{"compound": "ScBiSbInO6", "space_group": "R3", "system": "at 2 GPa", "method": "DD-PBE0", "calculated smallest direct gap [eV]": 4.568}
{"compound": "calcia", "space_group": "P6₃/mmc", "method": "GLLB-SC", "calculated smallest direct gap [eV]": 6.791, "expt.": "CaO (Fm-3m): smallest direct gap = 7.08 eV (assigned to Γ though others put the least direct gap at X, at an unstated temperature)"}
{"compound": "zinc-blende ZnSe", "space_group": "F4̄3m", "system": "+1.5% uniaxial strain along [001]", "method": "r²SCAN+D3(BJ)-ATM", "calculated smallest direct gap [eV]": 1.875, "expt.": "unstrained ZnSe (F-43m): band gap = 2.69 eV (direct)"}
{"compound": "Mg₂ZnCdTe₄", "space_group": "Pm", "method": "HSE06", "calculated smallest direct gap [eV]": 2.382}
{"compound": "KRbO₂", "space_group": "Imm2", "method": "HSE06", "calculated smallest direct gap [eV]": 3.626}
{"compound": "K2NaTlI4", "space_group": "P2/m", "method": "HSE06", "calculated smallest direct gap [eV]": 4.237}
{"compound": "RbBaP", "space_group": "P6₃/mmc", "method": "GAM", "calculated smallest direct gap [eV]": 0.751}
{"compound": "Sr4PbS5", "space_group": "I4/m", "method": "HISS", "calculated smallest direct gap [eV]": 3.257}